Calculated properties

MACE-MPA-0 (machine-learned potential) gives Nb3Al5 (Pmmm) (remark: without LO-TO splitting) a highest-frequency Γ mode without LO–TO splitting of 362 cm-1.

PET-MAD-S 1.6 (machine-learned potential) gives GaS (R-3m) (remark: doubtful: it includes the strain energy of another functional's geometry) a formation energy of -0.80 eV atom⁻¹. When GaS (P63/mmc) is measured, the formation enthalpy is -50 kcal/mol (298 K).

MACE-MPA-0 (machine-learned potential) predicts that IrCo (R-3m) (under biaxial strain of +1% in the (0001) plane) has an energy relative to the unstrained structure of 5.465 meV atom⁻¹ and an average in-plane stress (σxx + σyy)/2 (tensile > 0) of 6.552 GPa.

PBEsol gives GeSi2O6 (C222) (under biaxial strain of +1.2% in the (100) plane) a unit-cell parameter a of 5.083 Å, a lattice parameter b of 9.157 Å, a unit cell dimension c of 5.737 Å, a crystal density of 2.796 g/cm³, a mean NN distance of 1.634 Å and a min. Ge–1NN distance of 1.736 Å.

r²SCAN+D4 predicts that trigonal tellurium (P3121) has an atomic volume of 34.8 Å3/atom. As measured, Te (P3121) has a volume of 34.00 Å³/atom (diffraction).

PET-OMAD-S (machine-learned potential) gives Sc4RuZnGa2 (R-3m) a compression modulus of 96 GPa.

PBE predicts that ScHf2Nb (Pmm2) (under biaxial strain of +0.75% in the (001) plane) has a first-shell Hf bond distance (max.) of 3.260 Å and a strain perpendicular to the (001) plane of -0.695 %.

r²SCAN+rVV10 predicts that NiAs-type nickel bismuthide has a density of electronic states g(E) within roughly 0.2 eV on either side of the Fermi level of 0.593 states/eV per atom and an avg. Fermi velocity vF of 6.339 10⁵ m/s.